Computed values

- TiS2 (R-3m): r²SCAN+D4 me* 0.71 m0; vs experimental value: TiS2 (C6 (CdI2 type), P-3m1): electron mass = 1.5 m_e (9e+20 carriers per cm³, 298 K, n-type, slightly Ti-rich)
- PbSc2Br6Cl2 (P2): DFT (r2SCAN) static dielectric constant κ 12.7
- Sr5Ge3 (I4/mcm): DFT (r2SCAN) mass per unit volume 4.14 g/cm3, E_hull (compound itself excluded from the hull) 7 meV/atom, E_coh 3.24 eV per atom, density of states at the Fermi level 0.25 per eV per atom
- CaHI (P4/nmm): G0W0 with spin-orbit coupling computed energy band gap 5.07 eV
- PrNi5 (P6/mmm): DFT (r2SCAN) (remark: 4f moments left out) total magnetic moment per atom 0.31 μB per atom
- La2CuSb2 (P-4m2): r²SCAN+rVV10 formation energy -1.11 eV per atom
- Na2TiN2 (C2/c), temperature: 300: Boltzmann equation in PET-MAD (on a structure that the potential relaxed and DFT didn't) phonon mean-free-path at a normalised accumulated thermal conductivity of 0.5 at room temperature (Peierls–Boltzmann equation, ML interatomic potential) 8.0 nm
- Hg2TaVS4 (R3m): DFT (PBEsol) (remark: the magnetic order is undecided) maximum atomic magnetic moment μ_max 0.19 μ_B, saturation magnetisation μ_0M_s 0.02 T, abs(P(EF)) 1 %, energy advantage of parallel spin alignment over the best alternative arrangement 2 meV per magnetic atom
- BaLuTe2 (R-3m): DFT (r2SCAN) total magnetic moment per atom 0.00 μB per atom
- chalcopyrite copper aluminum telluride: r²SCAN+rVV10 formation energy -0.40 eV per atom
- PbGa2S4 (I-4): DFT (r2SCAN) computed minimum direct band gap 2.71 eV; vs experimental value: PbGa2S4 (Fddd): smallest direct gap = 2.91 eV (300 K, optical absorption)
- Li2CuSn2 (P-3m1): DFT (r2SCAN) total magnetic moment per atom 0.00 μB per atom
- BaBiO2Cl (Cmcm): DD-r²SCANH with spin-orbit coupling computed energy band gap 5.11 eV; vs experimental value: band gap = 3.71 eV (powder, UV-vis diffuse reflectance)
- KCu2Se2 (I4/mmm): r²SCAN, from the optical spectrum plasma frequency ωp of the free electrons 2.63 eV
- Cs2Pb2O3 (R-3m): r²SCAN+rVV10 mass per unit volume 6.55 g/cm3, E_hull (compound itself excluded from the hull) 17 meV/atom, E_coh 3.74 eV per atom
- Cu2Te (Fm-3m): hybrid DFT (HSE06) computed energy band gap 0.82 eV; vs experimental value: Cu2Te (phase not stated): optical gap = 1.04 eV (optical)
- Rb4CaSb2 (R-3m): r²SCAN+rVV10 mass per unit volume 2.73 g/cm3, E_hull (compound itself excluded from the hull) 214 meV/atom, E_coh 2.10 eV per atom
- K2Sb2B2O7 (P-3m1): r²SCAN+rVV10 average volume per atom 13.4 Å3/atom
- LiSrF3 (Pm-3m): r²SCAN+rVV10 formation energy -3.82 eV per atom
- ordered MnSe0.75S0.25 (R-3m): r²SCAN+rVV10, averaged at 300 K average hole effective mass 0.39 m0
- TeSe2 (C2): optB86b-vdW total magnetic moment per atom 0.00 μB per atom
- K2PbW2O8 (R-3m): r²SCAN+rVV10 mass per unit volume 6.09 g/cm3, E_hull (compound itself excluded from the hull) 13 meV/atom, E_coh 5.67 eV per atom
- Mg2Pd5HgTl2 (R-3m): DFT (r2SCAN) total magnetic moment per atom 0.00 μB per atom
- LiCa3SiCl3 (Pm-3m): r²SCAN+rVV10 average volume per atom 24.1 Å3/atom
- Na5SbS4Cl2 (Amm2): r²SCAN+rVV10 static dielectric constant κ 6.0
- Na2NiRhGe2 (P-4m2): DFT (r2SCAN) formation energy -0.35 eV per atom
- BeGa2O4 (Fd-3m): DFT (r2SCAN) total magnetic moment per atom 0.00 μB per atom
- Li5Hg2Bi5 (P4/mmm): r²SCAN+rVV10 mass per unit volume 8.70 g/cm3, E_hull (compound itself excluded from the hull) 23 meV/atom, E_coh 2.19 eV per atom, density of states at the Fermi level 0.25 per eV per atom
- Rh2TaSn (I4/mmm): DFT (PBEsol) formation energy -0.47 eV per atom
- arsenious acid (H3AsO3) (R-3): G₀W₀@r²SCAN, before the exciton computed QP gap Eg (G₀W₀, no e–h interaction) 7.01 eV
- orthorhombic SrCuO2, bands: r2scan, kelvin: 600: r²SCAN+DMFT on the frontier bands at 600 K instantaneous local moment √⟨m_z²⟩ from DMFT for the frontier bands 0.98 μ_B
- SrPt3As (P4mm): DFT (r2SCAN) computed energy band gap 0.00 eV